crystal & symmetry & system & functional & remark & result & measured \\
\hline
CaAl2Si2-type As$_2$BaCd$_2$ & - & - & HSE06 & - & theoretical lowest direct bandgap 0.804 eV & band gap 0.73 eV (powder, photoluminescence) \\
ordered Ge$_{0.5}$Si$_{2.5}$N$_4$ & Pm, #6 & +0.75% biaxial strain in the (001) plane & GFN1-xTB (tight binding) & - & theoretical electronic band gap 3.84 eV & - \\
CdZnSn2O6 & R3 & R3 order with 54% unlike pairs & PBEsol & - & hole effective mass (harmonic mean over directions) 1.241 m_e; arithmetic mean of the Voigt and Reuss shear moduli 50.09 GPa; Hill Young's modulus E$_H$ 133.2 GPa; second-order elastic constant C$_{11}$ 258.7 GPa; second-order elastic constant C$_{12}$ 134.7 GPa; second-order elastic constant C$_{13}$ 76.27 GPa & - \\
As$_3$GaIn$_3$P & R3m, #160 & +3% uniaxial strain along [11-20], other dimensions held & GFN1-xTB (tight binding) & - & strain energy E$_s$ 5.565 meV atom⁻¹; uniaxial tensile stress (negative in compression) 2.259 GPa & - \\
Mg$_3$O$_7$Zn$_4$ & R3m, #160 & R3m order with 14% unlike pairs & PBEsol & - & theoretical density 4.458 g/cm³; mean nearest-neighbor separation 1.973 Å; lattice parameter a 3.230 Å; c-axis lattice parameter 55.22 Å & - \\
O$_7$Pt$_2$Sr$_3$ & C2/m, #12 & - & PBEsol & - & theoretical density 7.890 g/cm³; mean nearest-neighbor separation 2.116 Å; c-axis lattice parameter 10.64 Å; interaxial angle β in the conventional cell 104.3 °; mean distance d$_{avg}$ of the 6 nearest atoms from the Pt site 2.014 Å & - \\
TiGe2O6 & C2 & +2.25% biaxial strain in the (001) plane, other dimensions held & PET-MAD-S 1.6 (machine-learned potential) & - & strain energy E$_s$ 2.664 meV atom⁻¹; ⟨σ$_∥$⟩ (tension positive) 1.242 GPa & - \\
Ge$_2$PdPt & Pmc2$_1$, #26 & - & PBE & - & electronic density of states at the Fermi level N(E$_F$) 0.288 states/eV per atom & - \\
Mo$_2$Nb$_2$Se$_5$Te$_3$ & Pm, #6 & +0.8% uniaxial strain along [001] & r2SCAN+rVV10 & - & DOS within ~0.4 eV of E$_F$ 0.379 states/eV per atom; strain energy E$_s$ 0.120 meV atom⁻¹; uniaxial tensile stress (negative in compression) 0.370 GPa & - \\
Al$_2$NP & R3m, #160 & +1.5% biaxial strain in the (0001) plane & LDA & - & strain energy E$_s$ 4.290 meV atom⁻¹; ⟨σ$_∥$⟩ (tension positive) 3.079 GPa & - \\
Cd$_2$HgS$_3$ & Imm2, #44 & -1.5% biaxial strain in the (001) plane & Stillinger-Weber (force field) & without LO-TO splitting & highest phonon wavenumber at q = 0 (without LO–TO splitting) 381 cm^-1 & - \\
CuLi$_2$MoNaSe$_4$ & P-42m, #111 & - & rVV10 & not the ground state & max. atomic spin moment m$_s$ 1.406 μB & - \\
ordered Nb$_{0.5}$Ta$_{0.5}$P & P-6m2, #187 & -3% uniaxial strain along [1-100] & PBE & - & lattice parameter a 3.258 Å; c-axis lattice parameter 6.731 Å; theoretical density 8.849 g/cm³; mean nearest-neighbor separation 2.527 Å; smallest first-neighbour distance of tantalum 2.528 Å; distance from tantalum to the furthest atom in its first coordination sphere 2.543 Å & - \\
ordered AlSe$_{0.25}$S$_{0.75}$ & Pm, #6 & - & PET-OMat-S (machine-learned potential) & - & minimum optical phonon frequency ω$_{min}$ at the Γ point (imaginary modes negative) 70.41 cm^-1 & - \\
Rh3Si2Se2 & R-3m & - & SevenNet-l3i5 (machine-learned potential) & - & average volume per atom 15.5 Å³ per atom & - \\
Te$_2$W & - & free-standing 2D crystal, +3% uniaxial strain along a shortest lattice vector & WC & - & m$_e$* 0.30 m_e & - \\
C$_2$SiTi & R3m, #160 & - & GW (G₀W₀@PBE) & - & theoretical lowest direct bandgap 1.936 eV & - \\
S$_2$W & - & free-standing 2D crystal, +0.5% uniaxial strain along a shortest lattice vector & GFN1-xTB (tight binding) & - & theoretical electronic band gap 2.12 eV & - \\
Al$_3$CuNi & P-3m1, #164 & on the lattice of PtCuAl3 & PBEsol & - & DOS within ~0.2 eV of E$_F$ 0.204 states/eV per atom & - \\
MgO$_6$Pr$_2$Sn & P4/mmm, #123 & - & MACE-MPA-0 (machine-learned potential) & - & minimum optical phonon frequency ω$_{min}$ at the Γ point (imaginary modes negative) -134.1 cm^-1 & - \\
ordered Ge$_{0.25}$Si$_{0.75}$O$_2$ & Cmmm, #65 & -1.6% biaxial strain in the (001) plane & LDA & - & hole effective mass (harmonic mean over directions) 1.162 m_e; strain energy E$_s$ 7.139 meV atom⁻¹; ⟨σ$_∥$⟩ (tension positive) -9.073 GPa & - \\
GaBP2 & P3m1 & - & SevenNet-0 (machine-learned potential) & - & incompressibility 105 GPa & - \\
Ba$_2$OS & R-3m, #166 & +2% biaxial strain in the (0001) plane, other dimensions held & PBEsol & without LO-TO splitting & highest phonon wavenumber at q = 0 (without LO–TO splitting) 276 cm^-1 & - \\
AuCs & Pm-3m, #221 & -2.25% uniaxial strain along [111], other dimensions held & LDA & - & mean nearest-neighbor separation 3.434 Å; smallest first-neighbour distance of gold 3.434 Å; distance from gold to the furthest atom in its first coordination sphere 3.504 Å & - \\
Pt4Mn3Al & Im-3m & on the lattice of Ni4Mn3Al & PBE & - & DOS within ~0.2 eV of E$_F$ 1.029 states/eV per atom; DOS spin polarization near E$_F$ -41.30 %; max. atomic spin moment m$_s$ 3.125 μB & - \\
AsSbSiZn & R3m, #160 & +1% biaxial strain in the (0001) plane & PBE+rVV10L & - & DOS within ~0.2 eV of E$_F$ 0.334 states/eV per atom; average electron speed at the Fermi level 4.293 10⁵ m/s & - \\
C$_8$Si$_5$Ti$_3$ & P-4, #81 & on the lattice of Zr3Si5C8 & r2SCAN & - & mean nearest-neighbor separation 1.976 Å; mean distance d$_{avg}$ of the 4 nearest atoms from the Ti site 2.089 Å & - \\
AsGa & - & - & PBE & - & incompressibility 61 GPa & bulk modulus 75.5 GPa (300 K, adiabatic) \\
O$_5$Ta$_2$ & I4/mmm, #139 & - & PBEsol & - & arithmetic mean of the Voigt and Reuss shear moduli 54.79 GPa; Hill Young's modulus E$_H$ 147.3 GPa; structural energy difference relative to the Cmmm form 149.8 meV atom⁻¹ & O5Ta2 (amorphous): Young's modulus 140 GPa (500 nm thick deposited film, nanoindentation); O5Ta2 (phase not stated): shear modulus 58 GPa (effective C44 of textured sputtered film, surface acoustic waves) \\
As$_2$Nb$_3$P$_2$Ta & Pmm2, #25 & +2.4% uniaxial strain along [001], other dimensions held & PBEsol & - & DOS within ~0.2 eV of E$_F$ 0.175 states/eV per atom; strain energy E$_s$ 7.189 meV atom⁻¹; uniaxial tensile stress (negative in compression) 5.923 GPa & - \\
FeMo$_3$N$_4$ & P2/m, #10 & -1.5% uniaxial strain along [010] & PBE & - & DOS within ~0.2 eV of E$_F$ 0.592 states/eV per atom; DOS spin polarization near E$_F$ 0.06 %; max. atomic spin moment m$_s$ 2.623 μB; strain energy E$_s$ 2.939 meV atom⁻¹; uniaxial tensile stress (negative in compression) -6.324 GPa & - \\
As$_2$Se$_3$ & - & free-standing 2D crystal, +2.4% uniaxial strain in its plane, at right angles to a shortest lattice vector & PBE0@PBE & - & theoretical lowest direct bandgap 1.956 eV & - \\